Calculated properties

| Compound | Space group | System | Functional | Remark | Result | lab value |
|---|---|---|---|---|---|---|
| monoclinic Mg5NbO6 | C2/m, no. 12 | - | PET-OMat-S (machine-learned potential) | - | arithmetic mean of the Voigt and Reuss shear moduli 70.51 GPa; E_VRH 181.8 GPa; Poisson's ratio ν_H in the Hill approximation 0.290; polycrystalline longitudinal elastic wave velocity v_l 7.553 km/s; polycrystalline shear wave velocity 4.111 km/s; elastic Debye temperature θ_D 627.6 K | - |
| NbIr2Al5 | I4/mmm | - | MACE-MPA-0 (machine-learned potential) | - | arithmetic mean of the Voigt and Reuss shear moduli 91.75 GPa; E_VRH 228.9 GPa; elastic stiffness constant C11 269.5 GPa; elastic stiffness constant C12 106.8 GPa; elastic stiffness constant C13 95.58 GPa; elastic stiffness constant C33 230.9 GPa | - |
| tetragonal Ba5As2OTe | P4/mmm, no. 123 | - | MACE-MPA-0 (machine-learned potential) | - | arithmetic mean of the Voigt and Reuss shear moduli 19.09 GPa; E_VRH 48.50 GPa; elastic stiffness constant C11 73.92 GPa; elastic stiffness constant C12 16.62 GPa; elastic stiffness constant C13 17.53 GPa; elastic stiffness constant C33 66.35 GPa | - |
| tetragonal TaPt2Ni | I-4m2, no. 119 | - | EAM (force field) | - | arithmetic mean of the Voigt and Reuss shear moduli 44.43 GPa; E_VRH 125.1 GPa; total-energy difference E − E_Pmmn 21.67 meV/atom; Poisson's ratio ν_H in the Hill approximation 0.408; polycrystalline longitudinal elastic wave velocity v_l 3.980 km/s; polycrystalline shear wave velocity 1.569 km/s | - |
| chalcopyrite cadmium germanium arsenide | I-42d, no. 122 | - | optB88-vdW | - | arithmetic mean of the Voigt and Reuss shear moduli 24.90 GPa; E_VRH 64.24 GPa; elastic stiffness constant C11 75.91 GPa; elastic stiffness constant C12 39.60 GPa; elastic stiffness constant C13 40.36 GPa; elastic stiffness constant C33 67.17 GPa | shear modulus 29.5 GPa, Young's modulus 76.2 GPa, C11 94.5 GPa (chalcopyrite, single crystal, 290 K, ultrasonic wave velocity), C12 59.6 GPa (chalcopyrite, single crystal, 290 K, ultrasonic wave velocity), C13 59.7 GPa (chalcopyrite, single crystal, 290 K, ultrasonic wave velocity), C33 86.6 GPa (single crystal) |
| YAlCl6 | C2 | - | PET-OMat-S+D3(BJ) (machine-learned potential) | - | arithmetic mean of the Voigt and Reuss shear moduli 8.08 GPa; E_VRH 20.85 GPa; Poisson's ratio ν_H in the Hill approximation 0.289 | - |
| triclinic Lu3CuO6 | P-1, no. 2 | - | MACE-MPA-0 (machine-learned potential) | - | arithmetic mean of the Voigt and Reuss shear moduli 65.57 GPa; E_VRH 172.5 GPa; Poisson's ratio ν_H in the Hill approximation 0.315; polycrystalline longitudinal elastic wave velocity v_l 5.140 km/s; polycrystalline shear wave velocity 2.669 km/s; elastic Debye temperature θ_D 384.8 K | - |
| hexagonal Hf4CrAlN2 | P-6m2, no. 187 | - | MACE-MPA-0 (machine-learned potential) | - | arithmetic mean of the Voigt and Reuss shear moduli 69.92 GPa; E_VRH 177.4 GPa; elastic stiffness constant C11 264.7 GPa; elastic stiffness constant C12 98.61 GPa; elastic stiffness constant C13 68.07 GPa; elastic stiffness constant C33 181.2 GPa | - |
| tetragonal Hf2Rh | I4/mmm, no. 139 | - | SevenNet-0 (machine-learned potential) | - | arithmetic mean of the Voigt and Reuss shear moduli 21.70 GPa; E_VRH 62.23 GPa; elastic stiffness constant C11 189.6 GPa; elastic stiffness constant C12 149.6 GPa; elastic stiffness constant C13 134.3 GPa; elastic stiffness constant C33 200.7 GPa | - |
| Na2SnI4 | Cmmm | - | PET-OMat-S (machine-learned potential) | - | arithmetic mean of the Voigt and Reuss shear moduli 6.34 GPa; E_VRH 15.95 GPa; Poisson's ratio ν_H in the Hill approximation 0.257; polycrystalline longitudinal elastic wave velocity v_l 2.208 km/s; polycrystalline shear wave velocity 1.263 km/s; elastic Debye temperature θ_D 122.1 K | - |
| antiperovskite Lu3AlC | - | - | PET-OMat-S (machine-learned potential) | - | arithmetic mean of the Voigt and Reuss shear moduli 73.90 GPa; E_VRH 172.6 GPa; elastic stiffness constant C11 195.9 GPa; elastic stiffness constant C12 31.98 GPa; elastic stiffness constant C44 68.98 GPa; Poisson's ratio ν_H in the Hill approximation 0.168 | - |
| RbPbBi | P63mc | - | SevenNet-0 (machine-learned potential) | - | arithmetic mean of the Voigt and Reuss shear moduli 3.34 GPa; E_VRH 9.05 GPa; elastic stiffness constant C11 13.78 GPa; elastic stiffness constant C12 9.54 GPa; elastic stiffness constant C13 7.75 GPa; elastic stiffness constant C33 15.45 GPa | - |
| tetragonal Ni3Pt4Cu | P4/mmm, no. 123 | - | EAM (force field) | - | arithmetic mean of the Voigt and Reuss shear moduli 56.33 GPa; E_VRH 155.1 GPa; elastic stiffness constant C11 296.6 GPa; elastic stiffness constant C12 150.2 GPa; elastic stiffness constant C13 191.1 GPa; elastic stiffness constant C33 234.7 GPa | - |
| rhombohedral BeZn3S2Se2 | R3m, no. 160 | - | PET-MAD-S 1.6+D3(BJ) (machine-learned potential) | - | arithmetic mean of the Voigt and Reuss shear moduli 36.72 GPa; E_VRH 94.43 GPa; elastic stiffness constant C11 128.1 GPa; elastic stiffness constant C12 47.03 GPa; elastic stiffness constant C13 41.19 GPa; elastic stiffness constant C33 146.5 GPa | - |
| InGaAl2O6 | Cm | - | SevenNet-0 (machine-learned potential) | doubtful: it relaxed to a cell whose proportions differ from the given one's by over 8% | arithmetic mean of the Voigt and Reuss shear moduli 49.49 GPa; E_VRH 133.4 GPa; Poisson's ratio ν_H in the Hill approximation 0.348; polycrystalline longitudinal elastic wave velocity v_l 6.471 km/s; polycrystalline shear wave velocity 3.126 km/s; elastic Debye temperature θ_D 470.8 K | - |
| L12 Pd3Sn | - | - | PBEsol | - | arithmetic mean of the Voigt and Reuss shear moduli 67.55 GPa; E_VRH 180.0 GPa; elastic stiffness constant C11 246.2 GPa; elastic stiffness constant C12 145.8 GPa; elastic stiffness constant C44 82.45 GPa; Poisson's ratio ν_H in the Hill approximation 0.333 | - |
| rhombohedral Fr4ZnP2 | R-3m, no. 166 | using the Fr4CdP2 cell parameters | PBEsol | - | arithmetic mean of the Voigt and Reuss shear moduli 6.03 GPa; E_VRH 15.33 GPa; elastic stiffness constant C11 20.78 GPa; elastic stiffness constant C12 8.67 GPa; elastic stiffness constant C13 4.61 GPa | - |
| monoclinic In2Al2SeS3 | C2/m, no. 12 | ordered, space group C2/m, 60% unlike pairs | MACE-MPA-0 (machine-learned potential) | - | arithmetic mean of the Voigt and Reuss shear moduli 9.31 GPa; E_VRH 23.84 GPa; highest zone-center phonon frequency of the computed cell 461.3 cm⁻¹; energy relative to the Cm ordering with 40% unlike pairs 0.940 meV/atom; Poisson's ratio ν_H in the Hill approximation 0.280; polycrystalline longitudinal elastic wave velocity v_l 3.001 km/s | - |
| tetragonal LaCoNiAs2 | P4/nmm, no. 129 | - | MACE-MPA-0 (machine-learned potential) | - | arithmetic mean of the Voigt and Reuss shear moduli 45.67 GPa; E_VRH 121.3 GPa; elastic stiffness constant C11 194.9 GPa; elastic stiffness constant C12 65.82 GPa; elastic stiffness constant C13 88.60 GPa; elastic stiffness constant C33 180.8 GPa | - |
| MnRhGa | Pnma | - | SevenNet-l3i5 (machine-learned potential) | not the ground state | arithmetic mean of the Voigt and Reuss shear moduli 26.62 GPa; E_VRH 74.39 GPa; Poisson's ratio ν_H in the Hill approximation 0.397; polycrystalline longitudinal elastic wave velocity v_l 4.181 km/s; polycrystalline shear wave velocity 1.728 km/s; elastic Debye temperature θ_D 240.8 K | - |
| tetragonal ordered Al0.8Ga0.2As | I-4, no. 82 | - | GFN1-xTB (tight binding) | - | arithmetic mean of the Voigt and Reuss shear moduli 28.24 GPa; E_VRH 73.96 GPa; Poisson's ratio ν_H in the Hill approximation 0.310; H_V (empirical estimate) 4.264 GPa; polycrystalline longitudinal elastic wave velocity v_l 4.971 km/s; polycrystalline shear wave velocity 2.610 km/s | - |
| rock-salt niobium nitride | - | - | MACE-MPA-0 (machine-learned potential) | - | arithmetic mean of the Voigt and Reuss shear moduli 63.73 GPa; E_VRH 179.8 GPa; elastic stiffness constant C11 635.3 GPa; elastic stiffness constant C12 184.8 GPa; elastic stiffness constant C44 17.09 GPa; Poisson's ratio ν_H in the Hill approximation 0.410 | shear modulus 165 GPa (Voigt average of elastic constants measured by neutron scattering), Young's modulus 360 GPa (cubic, 298 K), C11 608 GPa (295 K, neutron scattering), C12 134 GPa (295 K, neutron scattering), C44 117 GPa (295 K, neutron scattering), Poisson's ratio 0.26 (sound velocity) |
| rhombohedral Fe3Zn | R-3m, no. 166 | - | PET-OMat-S (machine-learned potential) | - | arithmetic mean of the Voigt and Reuss shear moduli 79.48 GPa; E_VRH 200.8 GPa; elastic stiffness constant C11 304.8 GPa; elastic stiffness constant C12 104.8 GPa; elastic stiffness constant C13 39.99 GPa; elastic stiffness constant C33 299.5 GPa | - |
| cubic Zr12In2BiPb | Fm-3, no. 202 | - | PET-MAD-S 1.6 (machine-learned potential) | - | arithmetic mean of the Voigt and Reuss shear moduli 48.70 GPa; E_VRH 124.2 GPa; elastic stiffness constant C11 169.6 GPa; elastic stiffness constant C12 52.94 GPa; elastic stiffness constant C44 43.16 GPa; Poisson's ratio ν_H in the Hill approximation 0.275 | - |